Simulation summary

NbAsO₃ (P1̄); r²SCAN+rVV10; volume 14 Å³/atom
scandium silicide (Sc₇Si₃) (R3̄); r2SCAN meta-GGA; volume 21 Å³/atom
calcium cobalt phosphide (CaCo₂P₂) (I4/mmm); r2SCAN meta-GGA; volume 14 Å³/atom
Ta-Sn compound TaSn (P3̄m1); r2SCAN meta-GGA; volume 27 Å³/atom
nickel silicide (NiSi₉) (R3̄m); r2SCAN meta-GGA; volume 18 Å³/atom
aluminum nitride (Al₅N₄) (I4̄m2); r2SCAN meta-GGA; volume 11 Å³/atom
Zn₅Se₄S (R3m); r²SCAN+rVV10; volume 22 Å³/atom
BiNbSbSe₆ (P1); r²SCAN+rVV10; volume 26 Å³/atom
actinium iron germanide (AcFe₂Ge₂) (I4/mmm); r2SCAN meta-GGA; volume 20 Å³/atom
copper tungsten oxide (Cu₁₀W₈O₂₉) (C2/m); HSE06 hybrid DFT; volume 14 Å³/atom
strontium iridium oxide (SrIr₂O₅) (Pm); r2SCAN meta-GGA; volume 12 Å³/atom
Ta-W-Mn compound Ta₃WMn₄ (Im3̄m); r2SCAN meta-GGA; volume 14 Å³/atom
zirconium oxide (ZrO₂) (P3); r2SCAN meta-GGA; volume 11 Å³/atom; vs measured: ZrO2 (P21/c): volume 11.88 Å³/atom (diffraction)
SiS (C2/c); r²SCAN+rVV10; volume 22 Å³/atom
Magnéli phase Ti₆O₁₁; r²SCAN+U; volume 11 Å³/atom; vs measured: volume 10.57 Å³/atom (diffraction)
Al2HfS5 (P-1); r²SCAN+rVV10; volume 20 Å³/atom
lanthanum hafnium arsenide (LaHf₃As₄) (Pmmn); r²SCAN+rVV10; volume 22 Å³/atom
scandium gallium boride (Sc₂GaB₂) (P4/mbm); r2SCAN meta-GGA; volume 13 Å³/atom
delafossite CuGaO₂ (R3̄m); r²SCAN+U+rVV10; volume 11 Å³/atom; vs measured: volume 11.32 Å³/atom (diffraction)
aluminum hafnium oxide (AlHf₂O₃) (Pmma); r2SCAN meta-GGA; volume 15 Å³/atom
AlBSF4 (P21); r²SCAN+rVV10; volume 13 Å³/atom
Ca₂SnSiTe₆ (Pnma); r2SCAN meta-GGA; volume 37 Å³/atom
manganese molybdenum oxide (Mn₆MoO₁₂) (R3̄); r2SCAN meta-GGA; volume 10 Å³/atom
tantalum iron arsenide (TaFe₂As₃) (Pmn2₁); r²SCAN+rVV10; volume 15 Å³/atom